Computed values

Task: estimate the HSE06 hybrid DFT result for bcc molybdenum.
Answer: cell length a 3.136 Å
In experiments on it, a = 3.147 Å (body-centred cubic).

Task: estimate the HSE06+D3 result for ilmenite sodium bismuthate (R-3).
Answer: cell length a 5.515 Å and c 15.582 Å
Experiment gives it a = 5.56, c = 16.02 Å (diffraction).

Task: estimate the RPBE result for Zn2P2S6 (C2/m).
Answer: cell length a 6.094 Å, b 10.556 Å, c 8.575 Å and angle between the a and c axes 105.55 deg
Measurements on Zn2P2S6 (C2/m) find a = 5.97 Å (on the paper's own axes).

Q: What does r2SCAN meta-GGA give for Na2SrGeS4 (R3c)?
A: The cell length a is 23.698 Å and the c is 6.956 Å.
When it is measured, a = 23.543, c = 6.946 Å (296 K, diffraction).

Q: What does r2SCAN meta-GGA give for thallium vanadium sulfide (I-43m)?
A: The cell length a is 7.597 Å.
Experiment gives Tl3VS4 (I-43m) a = 7.497 Å (cubic).

Task: estimate the DFT (PBE) result for NaBa4Sb3O12 (Im-3m).
Answer: cell length a 8.398 Å
Experimentally, it has a = 8.221 Å (cubic).

Q: What does HSE06 hybrid DFT give for aluminum oxychloride (Pmmn)?
A: The cell length a is 3.142 Å, the b is 3.623 Å and the c is 8.804 Å.
Measurements on AlOCl (Pmmn) find a = 3.61, b = 3.62, c = 7.67 Å (diffraction, on the paper's own axes).

Task: estimate the DFT (PBEsol) result for indium(I) iodide (Cmcm).
Answer: cell length a 4.740 Å, b 12.458 Å and c 4.689 Å
As measured, it has a = 4.75, b = 12.76, c = 4.91 Å (diffraction, on the paper's own axes).

Task: estimate the revPBE result for rocksalt hafnium carbide.
Answer: cell length a 4.671 Å
Experiment gives it a = 4.648 Å (B1).

Q: What does BLYP give for GdRh2Si2 (I4/mmm)?
A: The cell length a is 4.147 Å and the c is 10.164 Å.
Experiment gives it a = 4.042, c = 9.986 Å (ThCr2Si2-type tetragonal, powder X-ray diffraction).

Q: What does RPBE give for Pd2ZrSn (Fm-3m)?
A: The cell length a is 6.687 Å.
In experiments on it, a = 6.561 Å (cubic MnCu2Al-type full Heusler, 300 K, powder XRD).

Q: What does DFT-LDA give for hexagonal Mn5Si3 (P63/mcm)?
A: The cell length a is 6.605 Å and the c is 4.490 Å.
Measurements on it find a = 6.898, c = 4.802 Å (hexagonal D8_8).

Q: What does r²SCAN+D4 give for A15 Nb3Pb (Pm-3n)?
A: The cell length a is 5.342 Å.
As measured, Nb3Pb (Pm-3n) has a = 5.333 Å (diffraction).

Task: estimate the vdW-DF3-opt2 result for Heusler Co2FeGe (Fm-3m).
Answer: cell length a 5.689 Å
Experiment gives it a = 5.743 Å.

Q: What does r2SCAN meta-GGA give for SnGeS3 (P21/c)?
A: The cell length a is 7.556 Å, the b is 10.739 Å, the c is 6.848 Å and the angle between the a and c axes is 106.01 deg.
As measured, it has b = 10.22, c = 6.873 Å (on the paper's own axes).

Q: What does PBE+D3 give for osmium (P63/mmc)?
A: The cell length a is 2.737 Å and the c is 4.321 Å.
In the lab, it shows a = 2.73 Å (hexagonal).

Task: estimate the HSE06+D3 result for LaIn3 (Pm-3m).
Answer: cell length a 4.666 Å
Experiment gives LaIn3 (Pm-3m) a = 4.732 Å.

Task: estimate the DFT (PBEsol) result for monticellite (calcium magnesium orthosilicate) (Pnma).
Answer: cell length a 11.074 Å, b 6.353 Å and c 4.820 Å
When it is measured, a = 11.105, b = 6.381, c = 4.821 Å (diffraction, on the paper's own axes).

Task: estimate the r²SCAN+D3 result for RbPb2Cl5 (P21/c).
Answer: cell length a 8.975 Å, b 7.966 Å, c 12.502 Å and angle between the a and c axes 90.13 deg

Q: What does RPBE give for dicalcium nitride (R-3m)?
A: The cell length a is 3.649 Å and the c is 19.527 Å.
Experiment gives it a = 3.638 Å (anti-CdCl2 type).

Task: estimate the HSEsol result for CeIr2 (Fd-3m).
Answer: cell length a 7.573 Å
In experiments on it, a = 7.571 Å (C15 Cu2Mg type).

Q: What does AM05 give for terbium diboride (P6/mmm)?
A: The cell length a is 3.272 Å and the c is 3.860 Å.
Experiment gives TbB2 (P6/mmm) a = 3.28, c = 3.86 Å (hexagonal).

Q: What does r2SCAN meta-GGA give for rhombohedral potassium iodate?
A: The cell length a is 6.241 Å and the c is 7.949 Å.

Task: estimate the r²SCAN0 result for 1T-TiTe2 (P-3m1).
Answer: cell length a 3.802 Å and c 6.961 Å
In experiments on TiTe2 (P-3m1), a = 3.764 Å (CdI2 type, X-ray diffraction).